DFT results

Calculations on FrMgF3 (Pm-3m) with r2SCAN yield an optical dielectric constant of 2.51, a lowest Γ-point optical vibrational wavenumber of 146 cm⁻¹ and a highest zone-centre vibrational frequency including the LO shift of 414 cm⁻¹.
Calculations on Zr4P3Te2 (R-3m) with r2SCAN+rVV10 yield a V/N of 22.2 Å³ per atom.
Calculations on Rh2ZnIn (No. 225) with r2SCAN yield a r2SCAN electron-phonon resistivity at room temperature in the lowest-resistivity direction of 3.60 uOhm cm, a ρ_max/ρ_min over crystal directions in r2SCAN of 1, a phonon contribution to the resistivity at 77 K (Ziman formula, r2SCAN meta-GGA) of 0.61 uOhm cm, a temperature coefficient of the phonon-limited resistivity at room temperature in r2SCAN of 0.356 % per K, a τ_Drude(300 K) of 42.6 fs and a Drude plasma frequency calculated with r2SCAN of 5.65 eV.
Calculations on 6H-PbI2 (P3m1) with vdW-DF3-opt2 yield a V/N of 41.9 Å³ per atom. When PbI2 (P3m1) is measured, the volume is 41.84 Å³/atom (diffraction).